tetragonal Ga3IrLa in No. 107 by vdW-DF-C09 => V/N 19.7 Å³/atom
GaAlP2 in R3m, +0.75% biaxial strain in the (0001) plane by N12 (remark: without LO-TO splitting) => maximum zone-center phonon frequency (no LO-TO splitting) 444 1/cm
tetragonal CdAgAsO4 in No. 82 by PBEsol => lowest zone-centre optic mode frequency (negative when imaginary) 23.86 1/cm
monoclinic InAgSe2O8 in No. 12 by r²SCAN => conduction-band effective mass 0.41 m_0
trigonal BiRhLaO6 in No. 149 by PBEsol => magnetization M 0.11 Bohr magnetons per atom
rhombohedral ordered Ge0.75Sn0.25Te in No. 166 by optB86b-vdW (remark: doubtful: the gap is so narrow that the bands may be inverted) => conduction-band effective mass 0.05 m_0
monoclinic SnMoS3Se in No. 12, constrained to the ZrSnS3Se lattice by mBEEF => N(E) within ~0.4 eV of E_F 0.537 states/eV per atom
orthorhombic Na3HF2 in No. 71 by WC => theoretical band gap 4.45 eV
tetragonal zirconium monosulfide in No. 129 by r²SCAN => V/N 18.0 Å³/atom [experiment: volume 19.88 Å³/atom (diffraction)]
monoclinic ordered YAl0.5Ga0.5O3 in No. 14 by LDA (remark: doubtful: it includes the strain energy of another functional's geometry) => formation energy per atom -3.39 eV per atom
tetragonal ZnSr2O2ClBr in No. 107 by MS1 => conduction-band effective mass 0.37 m_0
monoclinic RuAsSe in No. 14 by HSE06 => lowest zone-centre optic mode frequency (negative when imaginary) 124.4 1/cm
cubic ZnHgYLa in No. 216 by HSE06 => elastic tensor component C44 32.78 GPa, Hill-averaged Poisson ratio 0.303, v_L (polycrystal) 3.478 km/s, polycrystalline shear wave velocity 1.850 km/s, θ_D from the mean sound velocity 205.7 K
trigonal Ir6CoFe2 in No. 162 by TM => magnetization M 0.79 Bohr magnetons per atom
orthorhombic silver thiophosphate in No. 31, (001)-plane biaxial strain: +0.5% by HSE06 => theoretical band gap 2.20 eV [experiment: unstrained Ag3PS4 (Pmn21): optical gap 2.43 eV (at room temperature, by diffuse reflectance)]
orthorhombic NiRuMo2 in No. 65 by PBEsol => N(E) within ~0.2 eV of E_F 0.778 states/eV per atom, mean Fermi speed 4.270 10⁵ m/s, Hill shear modulus 118.9 GPa, Young's modulus (Voigt–Reuss–Hill average) 312.9 GPa, direction-averaged Drude plasma frequency 6.357 eV, ⟨ρλ⟩ (orientational average) 7.256 10⁻¹⁶ Ω m²
tetragonal ordered Mg0.25Cd0.25Hg0.5Te in No. 111 by HISS => conduction-band effective mass 0.10 m_0
hexagonal dipotassium disulfide in No. 194 by HSE06 => theoretical band gap 2.74 eV
1T-vanadium diselenide by PBEsol => N(E) within ~0.2 eV of E_F 0.617 states/eV per atom, mean Fermi speed 2.959 10⁵ m/s, spin polarization near the Fermi level 1.65 %, maximum atom-resolved spin moment 0.586 μB
orthorhombic Al2GaAs3 in No. 20 by PET-OMat-S (machine-learned potential) (remark: without LO-TO splitting) => maximum zone-center phonon frequency (no LO-TO splitting) 370 1/cm
rutile vanadium dioxide in No. 136, at 5 GPa by HSE06 => magnetization M 0.33 Bohr magnetons per atom
monoclinic SnSc4O8 in No. 12 by SevenNet-l3i5 (machine-learned potential) => V/N 13.2 Å³/atom
211 MAX phase vanadium aluminum carbide, (10-10)-plane biaxial strain: -1.5% by HSE06 => N(E) within ~0.2 eV of E_F 0.419 states/eV per atom, strain energy per atom 7.091 meV atom⁻¹, mean in-plane stress σ_∥ (positive = tensile) -6.576 GPa
rhombohedral Al2CuNaO4 in No. 166, m/n superlattice, m = 1, n = 1 by GAM => ε_∞ (isotropic average) 3.761, strong-absorption edge at α = 10 × 10⁴ cm⁻¹ 3.194 eV, reflectance at 589 nm 12.78 %, real part of the complex refractive index at 589 nm 2.112, extinction coefficient k at 589 nm 0.029, real part of the complex refractive index at 193 nm 1.860
Y2Sc6O in Fm-3m by r²SCAN => V/N 23.7 Å³/atom
rhombohedral Al7P2As5 in No. 160 by PBEsol => lowest zone-centre optic mode frequency (negative when imaginary) 41.42 1/cm, ε_∞ (isotropic average) 9.140, lattice thermal conductivity (κ_xx + κ_yy + κ_zz)/3 at 300 K 42.17 W/(m·K), κ_L (⊥ c, 300 K) 47.02 W/(m·K), lattice thermal conductivity parallel to c (300 K) 32.48 W/(m·K), average κ_L at 300 K (isotopically pure) 42.17 W/(m·K)
monoclinic ordered Na3GaAs1.5P0.5 in No. 8, constrained to the Na6Al2As3P lattice by r²SCAN (remark: without LO-TO splitting) => maximum zone-center phonon frequency (no LO-TO splitting) 294 1/cm
hexagonal LuHAt2 in No. 194, at 2 GPa by PET-MAD-S 1.6+D3(BJ) (machine-learned potential) => V/N 25.5 Å³/atom
monoclinic Cu2Ba2STeSe in No. 8, (001) biaxial strain, ε_∥ = +2%, ε_⊥ = 0 by HSE06 => theoretical minimum direct energy gap 1.927 eV, strain energy per atom 6.389 meV atom⁻¹, mean in-plane stress σ_∥ (positive = tensile) 1.848 GPa
TaCu3 in Fm-3m by HISS => N(E) within ~0.2 eV of E_F 0.247 states/eV per atom, mean Fermi speed 6.380 10⁵ m/s
trigonal Mg2CaSb2 in No. 164, (0001) biaxial strain, ε_∥ = +3%, ε_⊥ = 0 by LDA => strain energy per atom 15.59 meV atom⁻¹, mean in-plane stress σ_∥ (positive = tensile) 3.193 GPa
tetragonal AgBaGe3 in No. 107 by MS1 => formation energy per atom -0.39 eV per atom